First-principles data

PtPdNi2 (#12), +2% uniaxial strain along [100]; WC; theoretical band-gap energy 0.00 eV
ordered Mg0.25Zn0.75S (#6), +1.2% uniaxial strain along [010]; PBE+D4; theoretical minimum vertical band gap 2.407 eV; vs experiment: Mg0.25Zn0.75S (alloy, P63mc): band gap = 3.95 eV (film, 300 K, optical transmission)
ordered SnS0.75Se0.25 (#44), -3% uniaxial strain along [100]; rev-vdW-DF2; theoretical minimum vertical band gap 0.287 eV; vs experiment: SnS0.75Se0.25 (alloy, orthorhombic, Pnma): smallest direct gap = 1.2 eV (film, UV-Vis transmission)
ZrPtS2Se2, sheet, +0.75% biaxial strain in its plane; r²SCAN (remark: doubtful); CBM depth below vacuum 4.93 eV